| crystal | symmetry | method | result | measured |
|---|---|---|---|---|
| Al2SbP | I-42d | r2SCAN+rVV10 | magnetic moment per atom 0.00 μ_B/atom | - |
| Sr2MgWO6 | I4/m | hybrid DFT (HSE06) | computed smallest direct band-gap energy E<sub>g</sub>,dir 4.58 eV; crystal density 6.45 g/cm³; energy above the lowest-energy combination of other phases -46 meV per atom | optical gap 3.6 eV (at room temperature, from the onset of optical absorption) |
| rubidium germanium bromide (RbGeBr<sub>3</sub>) | R3m | r2SCAN+rVV10 with independent particles and HSE06's gap | ε<sub>∞</sub> (IPA) 5.50; polarization-dependent absorption edge shift 0.11 eV; α(589 nm) 7.83 per μm | - |
| Pb<sub>2</sub>ThSe<sub>4</sub> | I-42d | r2SCAN+rVV10 | magnetic moment per atom 0.00 μ_B/atom | - |
| PdPtTe3 | R-3m | DFT (r2SCAN) | average Te 3d5/2 screening shift 0.11 eV | - |
| CaMg<sub>2</sub>Bi<sub>2</sub> | P-3m1 | r2SCAN, of the electrons alone | birefringence Δn 0.079; n 3.280 | - |
| RbNa<sub>2</sub>B<sub>3</sub>O<sub>6</sub> | Cc | r2SCAN, of the electrons alone, at long wavelengths | n 1.520; birefringence Δn 0.095 | - |
| NaSn4(PO4)3 | R3c | r2SCAN+rVV10 | crystal density 4.20 g/cm³; energy above the lowest-energy combination of other phases -17 meV per atom; cohesive energy per atom 5.10 eV/atom | density 4.099 g/cm³ (calculated from X-ray cell, X-ray diffraction) |
| T2 phase W<sub>5</sub>SiB<sub>2</sub> | - | DFT (r2SCAN) | atomic volume 12.6 Å^3/atom | - |
| ScTi<sub>2</sub>N<sub>3</sub> | I4/mmm | phonons alone in PBEsol, at 300 K | electron mean free path λ (300 K) 4.3 nm | - |
| CaCo2Ge2 | I4/mmm | DFT (PBE) | atomic volume 16.4 Å^3/atom | - |
| PaIr<sub>3</sub> | Pm-3m | DFT (PBEsol) | constant-volume pressure rise per kelvin at room temperature from DFT-PBEsol 5.29 MPa/K; absolute value of the average CLTE at room temperature, calculated with PBEsol 6.3 ppm/°C | - |